PBEsol gives ordered KTa0.5Nb0.5O3 [#123] (remark: without LO-TO splitting) an ω_max(Γ) of 820 cm⁻¹. GFN1-xTB (tight binding) predicts that Mo4SeS7 [Cm] (remark: doubtful: it relaxed to a cell whose proportions differ from the given one's by over 8%; without LO-TO splitting) has an ω_max(Γ) of 402 cm⁻¹. PBEsol predicts that indium monotelluride [#140] ((001) biaxial strain, ε∥ = +3%, ε⊥ = 0) (remark: without LO-TO splitting) has an ω_max(Γ) of 180 cm⁻¹. MACE-MPA-0 (machine-learned potential) predicts that Cu2HfMgO4 [#164] (remark: without LO-TO splitting) has an ω_max(Γ) of 729 cm⁻¹. PET-OMAD-S (machine-learned potential) predicts that Ti4Si3Ge [P2/m] (remark: without LO-TO splitting) has an ω_max(Γ) of 375 cm⁻¹. GFN1-xTB (tight binding) gives ordered Ge0.25Si0.75 [#44] (+1% (010) biaxial strain) (remark: without LO-TO splitting) an ω_max(Γ) of 426 cm⁻¹. As measured, Ge0.25Si0.75 (diamond-type random alloy, Fd-3m) has a highest zone-centre phonon of 502 cm⁻¹ (film, 300 K, Raman scattering). PBEsol gives ordered In0.5Ga0.5P [#156] (remark: without LO-TO splitting) an ω_max(Γ) of 353 cm⁻¹. In experiments on In0.5Ga0.5P (alloy, F-43m), the highest zone-centre phonon is 372 cm⁻¹ (infrared transmission). PBEsol predicts that ordered HgSe0.5Te0.5 [#156] (remark: without LO-TO splitting) has an ω_max(Γ) of 161 cm⁻¹. PBEsol predicts that Rh2Si2Th [#139] (-1.2% (100) biaxial strain) (remark: without LO-TO splitting) has an ω_max(Γ) of 436 cm⁻¹. PET-OMat-S (machine-learned potential) gives rock-salt indium nitride [#225] (cell parameters taken from HfN) (remark: without LO-TO splitting) an ω_max(Γ) of 353 cm⁻¹. As measured, InN (F-43m) has a highest zone-centre phonon of 457 cm⁻¹ (film, Raman scattering). MACE-MPA-0 (machine-learned potential) predicts that Au4In2Pd3Sb3 [#156] (remark: without LO-TO splitting) has an ω_max(Γ) of 164 cm⁻¹. LDA predicts that ordered Hg0.5Zn0.5Te [#156] (remark: without LO-TO splitting) has an ω_max(Γ) of 181 cm⁻¹. PBE predicts that H2ScV [#47] (remark: without LO-TO splitting) has an ω_max(Γ) of 1437 cm⁻¹. MACE-MPA-0 (machine-learned potential) predicts that TiNbC2 [P4/mmm] (at 1.5 GPa) (remark: without LO-TO splitting) has an ω_max(Γ) of 573 cm⁻¹. PET-MAD-S 1.6 (machine-learned potential) gives BInNSb [#156] (+2.4% (0001) biaxial strain) (remark: without LO-TO splitting) an ω_max(Γ) of 884 cm⁻¹. PET-OMat-S (machine-learned potential) gives Pt4B3 [C2/c] (remark: without LO-TO splitting) an ω_max(Γ) of 668 cm⁻¹. LDA gives wurtzite Si0.5Ge0.5 (uniaxial [11-20] strain of +2.4%, laterally clamped) (remark: without LO-TO splitting) an ω_max(Γ) of 407 cm⁻¹. Experimentally, Si0.5Ge0.5 (diamond-type random alloy, Fd-3m) has a highest zone-centre phonon of 490 cm⁻¹ (film, 300 K, Raman scattering). SevenNet-l3i5 (machine-learned potential) predicts that ordered Mg0.125Zn0.875S [#6] (remark: without LO-TO splitting) has an ω_max(Γ) of 358 cm⁻¹. revPBE gives aluminum diboride [#191] (remark: without LO-TO splitting) an ω_max(Γ) of 971 cm⁻¹. When AlB2 (P6/mmm) is measured, the highest zone-centre phonon is 980 cm⁻¹ (hexagonal AlB2-type, Raman scattering). PET-OMAD-S (machine-learned potential) predicts that N5Sc3Y2 [#166] (remark: without LO-TO splitting) has an ω_max(Γ) of 621 cm⁻¹. PBEsol predicts that Hf3ZrO8 [Amm2] (+1% uniaxial strain along [001]) (remark: without LO-TO splitting) has an ω_max(Γ) of 684 cm⁻¹. PBEsol gives ferruccite (sodium tetrafluoroborate) (applied [010]–[001] shear of +3.6%) (remark: without LO-TO splitting) an ω_max(Γ) of 1087 cm⁻¹. EDIP (force field) gives R8 silicon (at 5 GPa) (remark: without LO-TO splitting) an ω_max(Γ) of 665 cm⁻¹. Experiment gives Si (diamond, Fd-3m) at ambient pressure a highest zone-centre phonon of 519.5 cm⁻¹ (Raman). PET-OMat-S (machine-learned potential) gives Cr2GdGe2 [#139] (remark: without LO-TO splitting) an ω_max(Γ) of 291 cm⁻¹.